Calculated properties

[HSE06@PBE] chalcopyrite MgSiAs2(110) surface, film 12.6 angstroms in thickness: calculated lowest direct bandgap = 1.643 eV; vs experimental value: bulk MgSiAs2 (I-42d): band gap 1.83 eV
[HSE06@PBE] monoclinic MoWS3Se (space group Cm), two-dimensional structure, 1L: calculated lowest direct bandgap = 2.150 eV
[DFT-HSE06] cubic Cu4OSe(110) surface (space group P-43m), film 13.2 angstroms in thickness: calculated lowest direct bandgap = 1.475 eV
[DFT-HSE06] monoclinic RuAs4(010) surface (space group P2_1/c), film 7.6 angstroms in thickness: calculated lowest direct bandgap = 0.416 eV
[DFT-PBE] monoclinic InSc3N4(010) surface (space group C2/m), film 8.1 angstroms in thickness: calculated lowest direct bandgap = 0.444 eV
[DFT-PBE] trigonal HgCdS2(11-20) surface (space group P3m1), film 6.3 angstroms in thickness: calculated lowest direct bandgap = 1.637 eV
[GLLB-SC] α-MgCl2 (space group R-3m), sheet, 1 layer: calculated lowest direct bandgap = 10.44 eV; vs experimental value: bulk MgCl2 (R-3m): band gap 9.2 eV
[DFT-PBEsol] clausthalite (PbSe), (001) surface plane, film 15.5 angstroms in thickness: calculated lowest direct bandgap = 0.714 eV; vs experimental value: bulk PbSe (rocksalt, Fm-3m): smallest direct gap 0.29 eV (300 K)
[HSE06@PBE] KLiAu2S2 (space group Amm2), (010) surface, 5.9 Å film (remark: doubtful: the cells may differ in a second way, such as a distortion that only some of them made, so their differences needn't come from the stated change): calculated lowest direct bandgap = 2.922 eV
[PBE+D3] trigonal Zn3MgO4 (space group P3m1): calculated lowest direct bandgap = 1.123 eV; vs experimental value: Mg0.25Zn0.75O (alloy, wurtzite, P63mc): band gap 3.8 eV (film, 300 K, optical absorption)
[GLLB-SC] 3C-SiC (space group F-43m), (110) surface, 4.6 Å film, hydrogen-capped: calculated lowest direct bandgap = 4.694 eV; vs experimental value: bulk SiC (3C, F-43m): smallest direct gap 6.0 eV (298 K)
[PBE+D3(BJ)] rhombohedral ZnPbSeTe (space group R3m), two-dimensional structure, 4L: calculated lowest direct bandgap = 0.818 eV
[DFT-r2SCAN] galena (PbS) (space group Fm-3m), (001) surface plane, film 12.0 angstroms in thickness: calculated lowest direct bandgap = 1.711 eV; vs experimental value: bulk PbS (rocksalt, Fm-3m): smallest direct gap 0.41 eV (300 K)
[PBE+D3(BJ)] rhombohedral GaS (space group R-3m), two-dimensional structure, 2L: calculated lowest direct bandgap = 2.061 eV; vs experimental value: GaS (3-layer polytype, R-3m): band gap 2.55 eV (film, room-temperature photoluminescence)
[PBE0@PBE] trigonal Cd2MgO3 (space group P-3m1): calculated lowest direct bandgap = 2.543 eV
[HSE06@PBE] cubic SnKCsCl6(110) surface (space group F-43m), film 3.7 angstroms in thickness: calculated lowest direct bandgap = 4.336 eV
[PBE0@PBE] monoclinic Bi5SbTe9 (space group Cm), two-dimensional structure, 1L: calculated lowest direct bandgap = 2.210 eV
[DFT-r2SCAN] rhombohedral Zn5S2Te3(11-20) surface (space group R3m), film 4.1 angstroms in thickness: calculated lowest direct bandgap = 3.087 eV
[HSE06@PBE] monoclinic In2SeS (space group Cm): calculated lowest direct bandgap = 1.173 eV
[HSE06@PBE] trigonal AlIn2P3(11-20) surface (space group P3m1), film 6.1 angstroms in thickness: calculated lowest direct bandgap = 1.468 eV
[DFT-HSE06] rhombohedral HfBaN2(11-20) surface (space group R3m), film 9.1 angstroms in thickness: calculated lowest direct bandgap = 1.259 eV; vs experimental value: bulk HfBaN2 (P4/nmm): smallest direct gap 2.18 eV (298 K, diffuse reflectance)
[r²SCAN+rVV10] RbPb2AsBr2 (space group P-6m2), (11-20) surface, 4.3 Å film: calculated lowest direct bandgap = 1.705 eV
[GLLB-SC] B8 MgTe(10-10) surface, film 18.1 angstroms in thickness: calculated lowest direct bandgap = 3.056 eV; vs experimental value: bulk MgTe (F-43m): band gap 3.6 eV
[DFT-HSE06] YVO4 (space group I41/amd): calculated lowest direct bandgap = 4.464 eV; vs experimental value: optical gap 4.0 eV (absorption edge, approximate)
[DFT-PBE] monoclinic SnGeSb2Te5(010) surface (space group Cm), film 6.2 angstroms in thickness: calculated lowest direct bandgap = 0.870 eV
[DFT-r2SCAN] quartz (SiO2) (space group P3_121): calculated lowest direct bandgap = 6.751 eV; vs experimental value: SiO2 (P42/mnm): optical gap 8.75 eV (single crystal, 290 K, optical absorption threshold)
[DFT-r2SCAN] orthorhombic In3PAsSb (space group Imm2): calculated lowest direct bandgap = 0.195 eV
[DFT (LDA)] W2MoS5Se (space group Cm), sheet, 2 layers: calculated lowest direct bandgap = 1.570 eV
[r²SCAN+rVV10] rhombohedral Al3GaAsSb3 (space group R3m): calculated lowest direct bandgap = 0.446 eV
[DFT-PBE] alpha-GeSe, two-dimensional structure, 1L: calculated lowest direct bandgap = 1.136 eV; vs experimental value: GeSe (Pnma): smallest direct gap 1.52 eV (nanostructure, 4 layers, diffuse reflectance)
[DFT-HSE06] paratellurite (TeO2), (001) surface plane, film 11.2 angstroms in thickness: calculated lowest direct bandgap = 4.208 eV; vs experimental value: bulk TeO2 (alpha-TeO2 (paratellurite), P41212): smallest direct gap 3.79 eV (powder, diffuse reflectance spectroscopy)
[HSE03] trigonal InBNP (space group P3m1): calculated lowest direct bandgap = 0.421 eV